crystal & symmetry & system & theory & remark & result & observed \\
\hline
TiSiO4 & P2 & -3.6% uniaxial strain along [010] & SevenNet-0 (machine-learned potential) & - & total energy per atom referenced to zero strain 4.686 meV per atom; axial stress under uniaxial loading (tensile positive) -2.400 GPa & - \\
NbTiO4 & Pc & - & GGA-PBEsol & - & average distance from the Ti site to its 7 nearest neighbors 2.060 Å & - \\
ordered AlAs0.5Sb0.5 & Pmm2 & - & PBE+D3 & - & theoretical direct band gap 0.943 eV & - \\
rock-salt GaN & Fm-3m & - & GGA-PBEsol & - & atomic volume 9.4 Å3/atom & GaN (P63mc): volume 11.52 Å³/atom (diffraction) \\
TiAsCl & P3m1 & +2% biaxial strain in the (0001) plane & optB88-vdW & - & atomic volume 22.6 Å3/atom & - \\
WTiO4 & I-4m2 & - & DFT-LDA & - & electronic DOS in a window of about ±0.2 eV centered on the Fermi energy 0.327 states/eV per atom & - \\
LaGa3Te4 & I422 & - & PET-OMat-S (machine-learned potential) & - & ΔH_f -0.57 eV atom⁻¹ & - \\
rock-salt TiN & Fm-3m & +2% biaxial strain in the (110) plane & GGA-PBEsol & - & ρ 5.371 g cm⁻³; mean NN distance 2.112 Å; distance from titanium to the closest atom in its first coordination shell 2.112 Å; distance from titanium to the furthest atom in its first coordination sphere 2.145 Å; strain component in the direction normal to (110) -1.167 % & unstrained TiN (Fm-3m): density 5.39 g/cm³ \\
Mn2SO4 & P2/c & - & GGA-PBE & doubtful & effective mass of electrons 5.90 mₑ & - \\
TiPtSSe3 & P3m1 & - & DFT-LDA & - & electronic DOS in a window of about ±0.2 eV centered on the Fermi energy 0.322 states/eV per atom & - \\
Ir2B3 & C2/m & -1.5% uniaxial strain along [001] & r²SCAN & - & electronic DOS in a window of about ±0.2 eV centered on the Fermi energy 0.285 states/eV per atom; total energy per atom referenced to zero strain 1.406 meV per atom; axial stress under uniaxial loading (tensile positive) -3.054 GPa & - \\
HfMoS5 & Pm & - & GGA-PBE & - & atomic volume 24.2 Å3/atom & - \\
WSTe & - & two-dimensional structure & PBE0@PBE & - & theoretical band-gap energy 2.41 eV & - \\
MgAl2SiO6 & P-3m1 & +1.5% biaxial strain in the (0001) plane & PBE+D3(BJ) & - & theoretical direct band gap 1.056 eV & - \\
GeTi3C3Sn & P3m1 & - & rev-vdW-DF2 & doubtful: it includes the strain energy of another functional's geometry & ΔH_f -0.05 eV atom⁻¹ & - \\
3C-SiC & F-43m & - & revPBE & doubtful: it includes the strain energy of another functional's geometry & energy relative to the P3m1 phase -766.9 meV per atom & - \\